First-principles data

La2MgRh3Ga4 (P-4m2) was studied in DFT (r2SCAN), where its E_f equals -0.73 eV/atom.

CsNaZrTe3 (cesium sodium zirconium telluride) (Cmcm, no. 63) was studied in r²SCAN+rVV10, where its E_f equals -1.15 eV/atom.

ZrTi3N4 (zirconium titanium nitride) (Pm-3m, no. 221) was studied in DFT (r2SCAN), where its E_f equals -1.87 eV/atom.

V6FeRu intermetallic (Cmmm, no. 65) was studied in DFT (r2SCAN), where its E_f equals -0.19 eV/atom.

Cu2Ag5 intermetallic (C2/m, no. 12) was studied in DFT (r2SCAN), where its E_f equals 0.06 eV/atom.

RhPt3Al2 intermetallic (Pmc21, no. 26) was studied in DFT (r2SCAN), where its E_f equals -0.87 eV/atom.

Ti5Pd4In (Pmmm) was studied in DFT (r2SCAN), where its E_f equals -0.47 eV/atom.

BiScO3 (Pnma) was studied in DFT (r2SCAN), where its E_f equals -2.54 eV/atom.

Within r²SCAN+rVV10, AuI (gold iodide) (P42/ncm, no. 138) is found to have an E_f of -0.03 eV/atom. Experiment gives it a formation enthalpy of 0 eV/atom (powder, 298.15 K, evaluated thermochemical table).

Ag2RbPS4 (I-42m, no. 121) was studied in DFT (r2SCAN), where its E_f equals -0.59 eV/atom.

Within DFT (r2SCAN), NaCl-type AmP is found to have an E_f of -1.34 eV/atom.

Pu2Cs3Br5Cl2 (I4/mmm, no. 139) was studied in r²SCAN+rVV10, where its E_f equals -2.00 eV/atom.

Within r²SCAN+U+rVV10, KAgVBr6 (C2) is found to have an E_f of -0.97 eV/atom.

Within DFT (r2SCAN), La2RhPt3As4 (P-4m2) is found to have an E_f of -1.03 eV/atom.

Ca3AgIn12 (P4/mmm) was studied in DFT (r2SCAN), where its E_f equals -0.30 eV/atom.

Within DFT (r2SCAN), MgTa5Ir6 (Immm) is found to have an E_f of -0.66 eV/atom.

FeSbSe (Pmn21, no. 31) was studied in DFT (r2SCAN), where its E_f equals -0.15 eV/atom.

Y4CoIr intermetallic (C2/c, no. 15) was studied in DFT (r2SCAN), where its E_f equals -0.38 eV/atom.

Li5CmO5 (C2/m) was studied in DFT (r2SCAN), where its E_f equals -2.17 eV/atom.

Within r²SCAN+rVV10, Rb2MgU2S6 (rubidium magnesium uranium sulfide) (C2/m, no. 12) is found to have an E_f of -1.71 eV/atom.

Within DFT (r2SCAN), YPt2ZnGa2 intermetallic (P-3m1, no. 164) is found to have an E_f of -0.87 eV/atom.

BaMg3Pd2 intermetallic (Cmcm, no. 63) was studied in DFT (r2SCAN), where its E_f equals -0.47 eV/atom.

Cu3Sn intermetallic (Pm-3m, no. 221) was studied in DFT (r2SCAN), where its E_f equals 0.07 eV/atom. When Cu3Sn (phase not stated) is measured, the formation enthalpy is -8 kcal/mol.

Mg6IrZn12 intermetallic (R-3, no. 148) was studied in DFT (r2SCAN), where its E_f equals -0.14 eV/atom.